{"formula": "hexagonal BaHgSi", "sg": "P6_3/mmc, hexagonal", "xc": "PBEsol", "second-order elastic constant C33 [GPa]": 62.41, "second-order elastic constant C44 [GPa]": 28.04, "Poisson's ratio νH in the Hill approximation": 0.248, "aggregate compressional wave velocity VP [km s⁻¹]": 3.516, "isotropic aggregate VS [km s⁻¹]": 2.036, "elastic Debye temperature θD [K]": 220.6}
{"formula": "L12 Cu3Pd", "xc": "r2SCAN", "a-axis lattice constant [Å]": 3.677, "density [g/cc]": 9.922, "mean NN distance [Å]": 2.600, "distance from palladium to the closest atom in its first coordination shell [Å]": 2.600, "largest Pd–ligand distance in the first coordination shell [Å]": 2.600, "expt.": "a = 3.662 Å (α', ordered Cu3Au type)"}
{"formula": "tetragonal Pt3V2", "sg": "I4/mmm, tetragonal", "xc": "optB88-vdW", "density of electronic states g(E) within roughly 0.2 eV on either side of the Fermi level [states/eV per atom]": 0.730}
{"formula": "orthorhombic BrF3Tl4", "sg": "Pmmm, orthorhombic", "xc": "vdW-DF-cx", "electron effective mass [m0]": 0.35}
{"formula": "tetragonal Al8Mn4U", "sg": "I4/mmm, tetragonal", "xc": "r2SCAN", "remark": "doubtful", "atomic volume [A^3/atom]": 15.6, "expt.": "volume 15.17 Å³/atom (diffraction)"}
{"formula": "hexagonal Al3Pd2U", "sg": "P6/mmm, hexagonal", "xc": "r2SCAN", "remark": "not the ground state", "formation energy per atom [eV atom⁻¹]": -0.66}
{"formula": "Ca2Ga2O5", "sg": "Ima2", "case": "-1.2% uniaxial strain along [010]", "xc": "PBEsol", "atomic volume [A^3/atom]": 12.0}
{"formula": "rhombohedral CKNO", "sg": "R3m, rhombohedral", "xc": "vdW-DF2", "remark": "without LO-TO splitting", "highest Γ-point phonon frequency [cm-1]": 2167}
{"formula": "trigonal S3Se2TeZr3", "sg": "P3m1, trigonal", "xc": "optPBE-vdW", "remark": "doubtful: so small a gap may close between the k-points", "theoretical band gap [eV]": 0.02}
{"formula": "monoclinic ordered Mg0.2Cd0.4Zn0.4O", "sg": "Cm, monoclinic", "xc": "AM05", "theoretical lowest direct bandgap [eV]": 0.534}
{"formula": "VFe3", "sg": "I4/mmm", "xc": "PBEsol+DMFT", "theoretical band gap [eV]": 0.00}
{"formula": "hexagonal Ag3Ca3P2Sb", "sg": "P-6, hexagonal", "xc": "PET-MAD-S 1.6 (machine-learned potential)", "G_Hill [GPa]": 36.82, "E_Hill [GPa]": 92.18, "second-order elastic constant C11 [GPa]": 108.1, "second-order elastic constant C12 [GPa]": 40.38, "second-order elastic constant C13 [GPa]": 37.08, "second-order elastic constant C33 [GPa]": 111.9}
{"formula": "tetragonal Au2MoNb2", "sg": "I4/mmm, tetragonal", "xc": "r²SCAN+SOC", "atomic volume [A^3/atom]": 17.1}
{"formula": "La2Pt3Zn3", "sg": "Amm2", "xc": "r2SCAN", "formation energy per atom [eV atom⁻¹]": -0.75}
{"formula": "tetragonal Ge2Ni2Np", "sg": "P4/mmm, tetragonal", "xc": "PBEsol", "atomic volume [A^3/atom]": 15.3}
{"formula": "hexagonal Ni7V", "sg": "P-6m2, hexagonal", "xc": "SevenNet-l3i5 (machine-learned potential)", "atomic volume [A^3/atom]": 10.9}
{"formula": "Co2Ni3Al3", "sg": "P4/mmm", "xc": "PET-OMat-S (machine-learned potential)", "remark": "without LO-TO splitting", "highest Γ-point phonon frequency [cm-1]": 329}
{"formula": "orthorhombic HfSiO4 (hafnium silicate)", "sg": "Cmmm, orthorhombic", "xc": "mBJ", "directional harmonic mean hole mass ⟨1/mh*⟩⁻¹ [m0]": 1.984}
{"formula": "HfTiNb2Si4", "sg": "Pmmm", "xc": "r²SCAN+SOC", "formation energy per atom [eV atom⁻¹]": -0.41}
{"formula": "trigonal AlGa4InN6", "sg": "P3, trigonal", "xc": "r²SCAN+D3(BJ)", "atomic volume [A^3/atom]": 11.9}
{"formula": "trigonal In6S3Se2Te", "sg": "P3m1, trigonal", "xc": "r²SCAN+D3(BJ)", "atomic volume [A^3/atom]": 28.9}
{"formula": "rhombohedral AsCs3CuRb2Sb", "sg": "R3m, rhombohedral", "xc": "PET-OMat-S (machine-learned potential)", "G_Hill [GPa]": 8.13, "E_Hill [GPa]": 20.47, "second-order elastic constant C11 [GPa]": 26.20, "second-order elastic constant C12 [GPa]": 10.48, "second-order elastic constant C13 [GPa]": 4.96, "second-order elastic constant C33 [GPa]": 34.65}
{"formula": "Ti3Ru2Al", "sg": "P4/mmm", "case": "on the lattice of Ti3Cu2Al", "xc": "r2SCAN", "incompressibility [GPa]": 180}
{"formula": "tetragonal CdMg2SnTe4", "sg": "I-4, tetragonal", "xc": "HSE06", "theoretical lowest direct bandgap [eV]": 2.045, "directional harmonic mean hole mass ⟨1/mh*⟩⁻¹ [m0]": 0.546, "median optical transition energy E_med [eV]": 4.371}